First-principles data

| formula | space group | system | functional | remark | mean atomic volume [Å^3/atom] | experiment |
|---|---|---|---|---|---|---|
| Ti3C2Ga | P63/mmc | - | PBEsol | - | 12.2 | - |
| YLaC4 | Cmmm | - | PBEsol | - | 15.1 | - |
| Al5As4Sb | R3m | - | HISS | - | 23.9 | - |
| CdAg3 | P-6m2 | - | rSCAN | - | 18.0 | - |
| TaSnAsO6 | P312 | - | HISS | - | 11.6 | - |
| TaRhBa2O6 | Fm-3m | - | HSE06 | - | 13.2 | - |
| WC-type zirconium monosulfide | P-6m2 | (10-10) plane strained biaxially by -1% | HSE06 | - | 17.4 | unstrained ZrS (P4/nmm): volume = 19.88 Å³/atom (diffraction) |
| BiBeNa | P63/mmc | - | MS2 | - | 24.4 | - |
| GaAlY4N6 | C2/m | - | rev-vdW-DF2 | - | 12.9 | - |
| Ruddlesden-Popper ZrBa2O4 | I4/mmm | +2% strain applied along the [100] axis | rigid-ion Morse (force field) | - | 17.3 | unstrained ZrBa2O4 (I4/mmm): volume = 17.16 Å³/atom (diffraction) |
| AlZr2Sc | P4/mmm | - | HSE06 | - | 21.0 | - |
| SnNi3 | I4/mmm | - | r2SCAN | - | 12.6 | SnNi3 (Fm-3m): volume = 13.37 Å³/atom (diffraction) |
| α-AlF3 | R-3c | - | mBEEF | - | 11.1 | volume = 10.92 Å³/atom (diffraction) |
| HfScN | P3m1 | - | PET-OMAD-S (machine-learned potential) | - | 15.2 | - |
| AuPdSrSi2 | I-4m2 | -2.4% strain applied along the [110] axis | MACE-MPA-0 (machine-learned potential) | - | 19.3 | - |
| Ta6MoW3 | Amm2 | - | HSE06 | - | 17.0 | - |
| InSr2SbO6 | C2/m | - | PBEsol | - | 13.4 | - |
| HfPtPdAg | I-4m2 | - | PBEsol | - | 16.2 | - |
| PbCuSr | I41md | - | AM05 | - | 27.3 | - |
| wurtzite mercury sulfide | P63mc | - | r2SCAN | - | 26.1 | HgS (F-43m): volume = 25.05 Å³/atom (diffraction) |
| Ni4CaS8 | R-3m | - | HSE06 | - | 19.7 | - |
| IrNaSe2 | P-3m1 | - | LDA | - | 19.8 | - |
| Ag2RuW | Cmcm | - | OFR2 | - | 15.5 | - |
| zincblende cadmium sulfide | F-43m | +2% strain applied along the [001] axis | vdW-DF-cx | - | 25.0 | unstrained CdS (F-43m): volume = 24.81 Å³/atom (diffraction) |
| PdCo3Ni2 | P-6m2 | (11-20) plane strained biaxially by -1% | PBEsol | - | 11.1 | - |
| CuC4N3 | Ima2 | - | PET-OMAD-S+D3(BJ) (machine-learned potential) | doubtful: it relaxed to a cell whose proportions differ from the given one's by over 8% | 13.4 | - |
| Sc6As3TeSe2 | C2/m | - | HSE06 | - | 21.1 | - |
| ScKO2 | P63/mmc | - | r²SCAN+D3(BJ)-ATM | - | 13.5 | - |
| Zr2AuZn | I4/mmm | - | PBEsol | - | 18.3 | - |
| WZ aluminum arsenide | - | - | PBEsol | - | 22.9 | AlAs (F-43m): volume = 22.67 Å³/atom (diffraction) |
| YNi3Cu2 | P6/mmm | - | HSE06 | - | 13.9 | - |
| SrMgPdGe2 | I-4m2 | - | r²SCAN+SOC | - | 20.8 | - |